Simulation summary

crystal	space group	case	theory	result	observed
Rb2O (rubidium oxide)	No. 14	-	r2SCAN+rVV10	energy above competing phases 25 meV/atom	-
YRh5	F-43m	-	PBE	volume 16.5 Å³ per atom	YRh5 (P6/mmm): volume = 16.38 Å³/atom (diffraction)
HgO (mercuric oxide)	No. 167	-	HSE06	computed band gap 2.10 eV	HgO (Pnma): band gap = 2.19 eV (powder, photoconductivity)
MnNiMgF6	No. 102	-	r2SCAN+U	density 3.97 g/cm³	-
K2MnCl4 (potassium tetrachloromanganate(II))	No. 139	-	r2SCAN+U+rVV10	formation energy -1.99 eV per atom	-
AlSiCN	No. 156	-	HSE06	computed band gap 4.41 eV	-
CoB2O4 (cobalt metaborate)	No. 82	transition: Néel	r2SCAN+U fit to orders	Curie-Weiss temperature by the fit to orders -19 K	-
MnSbS	No. 14	-	PBE	shear modulus 70 GPa; Young's modulus 170 GPa	-
BaMn(CO3)2	P63/m	-	r2SCAN+rVV10	largest atomic moment 4.21 μB; magnetisation 0.00 T; lead of parallel spins over the best other order -13 meV per magnetic atom	-
UPaO5	No. 46	-	r2SCAN+rVV10	density 10.79 g/cm³; cohesive energy 7.53 eV/atom	-
Cr(OH)Br2·H2O	No. 8	-	r2SCAN+U+rVV10	volume 13.9 Å³ per atom	-
Au3AsSe3	No. 161	compare: mixture	RPBE against the same mixture	energy in RPBE above the mixture of its competing phases 82 meV per atom	-
Ag3VO4 (silver orthovanadate)	No. 122	-	HSE06	computed least direct gap 2.33 eV	-
BiRaCs	No. 129	-	PBE	volume 59.4 Å³ per atom	-
GdAuSn	F-43m	-	r2SCAN	computed least direct gap 0.70 eV	-
V2LiO5	No. 1	-	r2SCAN+U	formation energy -2.44 eV per atom	-
Ir2NaP2	No. 152	-	r2SCAN	density 8.92 g/cm³; energy above competing phases -18 meV/atom; cohesive energy 5.07 eV/atom; states at Fermi level 0.38 per eV per atom	-
CuLa3GeS7	No. 173	-	r2SCANh	volume 22.9 Å³ per atom	volume = 22.41 Å³/atom (296 K, diffraction)
strontianite (SrCO3)	Pnma	-	PBE	computed band gap 4.50 eV	-
Co2O3	C2/m	-	r2SCAN+rVV10	density 5.79 g/cm³; energy above competing phases 115 meV/atom; cohesive energy 4.98 eV/atom	Co2O3 (phase not stated): density = 5.18 g/cm³ (288 to 298 K)
ordered Hf0.5Ti0.5O2	No. 119	-	HSE06	computed band gap 3.77 eV	Hf0.5Ti0.5O2 (orthorhombic, Pbcn): optical gap = 3.42 eV (nanostructure, nanocrystalline sputtered film, allowed indirect transition, optical transmission)
GaYLi	No. 189	-	PBE	formation energy -0.43 eV per atom	-
HgAgTlTe2	No. 62	-	a Pourbaix diagram (r2SCAN+rVV10, with tabulated energies of ions and oxides)	largest share of its atoms other than O and H that dissolve or leave as gas at pH 7 from −0.7 to 0.7 V 60 %; volume of the solids with oxygen that it turns into where it is least stable at pH 7 from −0.7 to 0.7 V, over its own 0.0; largest driving force to decompose in water at pH 7 from −0.7 to 0.7 V 0.35 eV per atom	-
AlLiSiC2	No. 156	-	r2SCAN	formation energy -0.10 eV per atom	-